compound; space group; case; experiment; theory; remark; result
BeCdO2; #122; -; -; GGA-PBEsol; -; cell volume per atom 10.4 Å³/atom
Ti5NbRu6; #71; -; -; GGA-PBEsol; -; minimum optical phonon frequency ω_min at the Γ point (imaginary modes negative) 144.9 cm⁻¹
TiMo2Al2; #127; biaxial ε∥ = -3.6%, (110) plane; -; MS-PBEl; -; density of states within about 0.2 eV of the Fermi energy 0.351 states/eV per atom
V3Mo3Sb2; #155; -; -; SevenNet-l3i5 (machine-learned potential); -; minimum optical phonon frequency ω_min at the Γ point (imaginary modes negative) 103.6 cm⁻¹
Ta2Se3; #11; biaxial ε∥ = -1.5%, (100) plane; "Ta2Se3 (P21/m): a = 6.495, b = 3.408, c = 9.206 Å (cell quoted from ICSD 42982, on the paper's own axes); unstrained Ta2Se3 (Mo2S3 type, P21/m): density 10.04 g/cm³ (X-ray density, X-ray diffraction)"; r²SCAN; -; "lattice constant a 6.660 Å; cell length b 3.374 Å; lattice parameter c 9.131 Å; ρ_calc 9.987 g/cm^3; mean distance to the closest neighbouring atom 2.568 Å; shortest Se–neighbor distance in the first coordination shell 2.515 Å"
Fe3Si; Fm-3m; -; saturation moment per atom 1.2 μB (DO3, extrapolated to 0 K); r²SCAN; -; net magnetic moment μ 1.63 μB/atom
In2Al4N5P; P3m1; -; -; GGA-PBEsol; -; cell volume per atom 13.4 Å³/atom
LuNiIn2; Cmcm; +2.4% biaxial strain in the (001) plane, other dimensions held; -; PET-MAD-S 1.6 (machine-learned potential); -; "total energy per atom referenced to zero strain 11.79 meV per atom; average in-plane stress (tensile positive) 3.826 GPa"
ZrSn3S7Te; #156; ε_[1-100] = -1.6%, uniaxial; -; rev-vdW-DF2; -; calculated Eg 0.00 eV
ordered W0.375Mo0.625; #44; in the unit cell of Nb3Mo5; -; HSE; -; calculated Eg 0.00 eV
TaV2N3; R32; -; -; PBEsol+DMFT; -; "max. long-lived d moment (PM state) 0.000 Bohr magnetons; maximum instantaneous local moment of a d shell 1.666 Bohr magnetons; effective mass enhancement 1.201"
CaSn2; R-3m; -; -; HSE; doubtful: it includes the strain energy of another functional's geometry; enthalpy of formation -0.49 eV per atom
Au3Cu2; R-3m; on the lattice of Pd3Cu2; -; GGA-PBEsol; -; "elastic modulus C33 411.0 GPa; elastic modulus C44 40.33 GPa; VRH Poisson's ratio 0.402; longitudinal sound velocity vl (polycrystalline) 4.678 km/s; transverse acoustic velocity vT in polycrystalline form 1.897 km/s; θD from the mean sound velocity 269.2 K"
Mo2O2ICl7; P1; at 0.5 GPa; -; HSE; doubtful; harmonic mean of the directional hole effective masses 2.571 m_e
LiNbIrIn; #216; -; -; HSE12; -; calculated Eg 1.35 eV
In2BSbAs2; #44; ε_[100] = -1%, uniaxial; -; GGA-PBEsol; -; cell volume per atom 24.5 Å³/atom